DFT results

Formula & Symmetry & System & Functional & Remark & Result & measured \\
\hline
potassium sodium molybdenum fluoride K₂NaMoF₆ & I4/m, no. 87 & - & PBE & - & maximum atomic magnetic moment μ_max 1.69 Bohr magnetons; μ_0M_s 0.22 T; energetic preference for ferromagnetism over the lowest-lying alternative ordering 0.0 meV per magnetic atom & - \\
KAg3F3 & P-31m & - & the learned potential PET-MAD, at its own relaxed structure and not DFT's & - & volume after relaxation with a machine learning potential 16.42 Å3/atom; ML-potential energy of formation for structures optimised with the same potential -1.509 eV/atom; MLIP energy above competing phases (MLIP-relaxed structures) 35 meV atom⁻¹ & - \\
BaCu₂SiSe₄ & Ama2, no. 40 & - & PBE & - & E_form -0.79 eV/atom & - \\
YMnC & P42/nnm & - & r²SCAN & - & magnetization M 0.00 μB per atom & - \\
beta-RuP₄ & - & - & PBE & - & crystallographic density D_x 4.73 g/cm^3; formation energy with respect to competing phases -35 meV atom⁻¹; cohesive energy 4.61 eV/atom & density 4.84 g/cm³ (h (triclinic), 298 K, X-ray density) \\
Ti-Mo-Zn compound Ti₂MoZn & Fm3̄m, no. 225 & - & linear response in PBEsol & - & electron-phonon interaction constant λ 0.79 & - \\
CoHfF6 & P312 & - & r2SCAN+U & the magnetic order is undecided & magnetization M 0.00 μB per atom & - \\
ZrCuSiAs & P4/nmm, no. 129 & - & r2SCAN+rVV10 & - & magnetization M 0.00 μB per atom & - \\
K₂FeGeTe₄ & I4̄2m, no. 121 & - & r²SCAN & - & atomic volume 32.8 Å3/atom & - \\
zircon-type LuVO4 & I41/amd & - & HSE06 & - & theoretical smallest valence-to-conduction band separation at the same k-point 4.48 eV & band gap 3.8 eV (single crystal) \\
magnesium rhodium fluoride MgRhF₇ & Imma, no. 74 & - & r²SCAN & - & atomic volume 14.4 Å3/atom & - \\
zirconium iridium bismuth antimonide Zr₃Ir₃BiSb₂ & P3m1, no. 156 & - & HSE06 & - & theoretical smallest valence-to-conduction band separation at the same k-point 1.79 eV & - \\
(NS₂Cl₂)(BCl₄) & Cm, no. 8 & - & r2SCAN+D4 & - & E_form -0.52 eV/atom & - \\
sodium ruthenium oxide NaRuO₃ & Pnma, no. 62 & - & r²SCAN & - & crystallographic density D_x 5.38 g/cm^3; cohesive energy 4.56 eV/atom & - \\
Cs₂SCl₆ & Fm3̄m, no. 225 & without spin polarization & r²SCAN & - & crystallographic density D_x 3.09 g/cm^3; cohesive energy 2.57 eV/atom & - \\
LiCaCrN3 & Cc & - & r²SCAN & - & atomic volume 12.7 Å3/atom & - \\
thallium nickel chromium chloride Tl₂NiCrCl₆ & P4/mmm, no. 123 & - & r2SCAN+U & - & magnetization M 0.20 μB per atom & - \\
Cu₂ZnB₂S₅ & P1, no. 1 & - & r²SCAN & - & theoretical smallest valence-to-conduction band separation at the same k-point 2.29 eV & - \\
N2O6I2 & C2 & - & HSE06 & - & theoretical smallest valence-to-conduction band separation at the same k-point 3.19 eV & - \\
CsFe2O4 & P-1 & - & r2SCAN+U & - & atomic volume 15.4 Å3/atom & - \\
Ba2LaBiO6 & C2/m & - & r²SCAN & - & theoretical electronic band gap 2.60 eV & band gap 1.6 eV (optical absorption) \\
cesium sodium manganese arsenide CsNaMn₂As₂ & P4/nmm, no. 129 & - & r2SCAN+rVV10 & - & maximum atomic magnetic moment μ_max 4.00 Bohr magnetons; μ_0M_s 0.00 T; energetic preference for ferromagnetism over the lowest-lying alternative ordering -425 meV per magnetic atom & - \\
Li2FeCrO4 & Imma & - & PBE & - & magnetization M 0.00 μB per atom & - \\
sodium yttrium bromide Na₃YBr₆ & P2₁/c, no. 14 & - & r²SCAN & - & bulk elastic modulus 19 GPa & - \\